Computed values

Q: What does hybrid DFT (HSE06) give for the (110) surface plane of Mn₄FePtNi₄ [No. 99] (8.2-Å-thick slab)?
A: The calculated energy band gap is 0.00 eV.

Q: What does DFT (PBEsol) give for the (010) surface of Ru2CuAl3 [Cmmm] (18.7 Å film)?
A: The WF is 4.82 eV.

Q: What does hybrid DFT (HSE06) give for a Sb-on-Sn substitution in SrSnGeO₅ [No. 15] (1 in every 4 substituted)?
A: The substitution energy E_sub is 2.37 eV.

Task: estimate the DFT (r2SCAN) result for a Sn-on-S substitution in stannite Cu₂ZnGeS₄ [No. 121] (doped with 6.25% tin).
Answer: calculated energy gap between occupied and unoccupied states 0.000 eV

Q: What does hybrid DFT (HSE06) give for a sheet of CoSbS₃ [No. 12] (1L) (remark: doubtful: the gap is so narrow that the bands may be crossed or inverted)?
A: The calculated energy band gap is 0.14 eV.

Task: estimate the DFT (r2SCAN) result for the (001) surface of Ti6CrGa5 [Immm] (6.0 Å film) (remark: doubtful).
Answer: D(E) averaged from about 0.2 eV below to about 0.2 eV above E_F 0.632 states/eV per atom, spin polarisation near the Fermi level 7.15 % and largest atomic spin magnetic moment 3.071 μB

Q: What does DFT (r2SCAN) give for a Fe-on-Cu substitution (site 1 of 2) in AgCu₆In [No. 187] (1 in every 18 substituted)?
A: The substitution energy E_sub is 0.82 eV.

Task: estimate the DFT (PBEsol) result for a Nb-on-Zr substitution (site 3 of 3) in Hf₂Zr₆CN₇ [No. 2] (1 in every 12 substituted).
Answer: D(E) averaged from about 0.4 eV below to about 0.4 eV above E_F 0.310 states/eV per atom

Task: estimate the DD-r2SCANH result for a Pb-on-Bi substitution in LuBi₂O₄At [No. 123] (1 in every 8 substituted) (remark: doubtful).
Answer: net spin magnetisation per cell 0.000 μB and largest atomic spin magnetic moment 0.000 μB

Q: What does hybrid DFT (HSE06) give for KTaO₃ [No. 65]?
A: The calculated maximum bandgap in the neighbourhood of the Fermi energy is 3.586 eV and the calculated energy gap between occupied and unoccupied states is 3.586 eV.
Experiment gives KTaO3 (Pm-3m) a band gap of 3.6 eV (n-type).

Q: What does MACE-MPA-0 (machine-learned potential) give for CrCo₅ [No. 12]?
A: The formation energy from the elements is 0.06 eV per atom.

Task: estimate the rVV10 result for Pt3ZrTeSe7 [P3m1] (remark: doubtful: the average over energy may be far from the value at the Fermi level itself, and can even change the other way).
Answer: D(E) averaged from about 0.4 eV below to about 0.4 eV above E_F 0.323 states/eV per atom

Task: estimate the rev-vdW-DF2 result for a Sb-on-Ge substitution (9-fold site) in Pd₃Ni₄Ge₄ [No. 44] (1 in every 12 substituted).
Answer: D(E) averaged from about 0.4 eV below to about 0.4 eV above E_F 0.436 states/eV per atom

Q: What does r2SCAN+D3(BJ) give for TiS₂ [No. 186]?
A: The formation energy from the elements is -1.58 eV per atom.
Measurements on TiS2 (P-3m1) find a formation enthalpy of -407 kJ/mol (powder, thermochemical tables of Kubaschewski et al.).

Q: What does DFT (PBEsol) give for the (100) surface of Gd2CuO4 [I4/mmm] (3.9 Å film)?
A: The avg. NN distance r_NN is 2.030 angstrom, the vertical distance between the film's topmost and bottommost nuclei is 2.041 angstrom and the minimum atomic pair distance r_min is 1.874 angstrom.

Task: estimate the HISS result for the (001) surface plane of KAuI₄ [No. 14] (13.5-Å-thick slab) (remark: doubtful: it includes the strain energy of another functional's geometry).
Answer: surface energy σ 0.09 J/m2

Q: What does BLYP give for GaPbIO₆ [No. 149] (remark: doubtful: it includes the strain energy of another functional's geometry)?
A: The formation energy from the elements is -0.62 eV per atom.

Task: estimate the DFT (PBEsol) result for a W-on-Ta substitution in HfZrTaSi₆ [No. 3] (1 in every 4 substituted).
Answer: D(E) averaged from about 0.4 eV below to about 0.4 eV above E_F 0.268 states/eV per atom

Q: What does hybrid DFT (HSE06) give for a Cd-on-Mn substitution in BaMnNiP₂ [No. 119] (1 in every 5 substituted)?
A: The D(E) averaged from about 0.4 eV below to about 0.4 eV above E_F is 0.301 states/eV per atom.

Q: What does hybrid DFT (HSE06) give for La₃Rh₁₈Ga₂Si₁₀ [No. 5] (pair in the close arrangement)?
A: The D(E) averaged from about 0.4 eV below to about 0.4 eV above E_F is 0.276 states/eV per atom.

Q: What does HSE12s give for the (010) surface plane of Sc₃CoCu₂ [No. 65] (20.2-Å-thick slab)?
A: The calculated energy band gap is 0.00 eV.

Q: What does DFT (PBEsol) give for Rh₃GeBi₂ [No. 36]?
A: The cell volume per atom is 18.6 Å³ per atom.

Task: estimate the DFT (r2SCAN) result for a (11-20) film of GdCuO2 (about 7 Å thick (on the ordered crystal's own axes), with La for the outermost Gd).
Answer: largest atomic spin magnetic moment 6.895 μB

Task: estimate the rMS-RPBEl result for a neutral Al vacancy defect (10-fold site) in SrAl [No. 63] (in the aluminum-rich limit, using a cell of 32 atoms) (remark: doubtful: it includes the strain energy of another functional's geometry).
Answer: defect formation energy 1.02 eV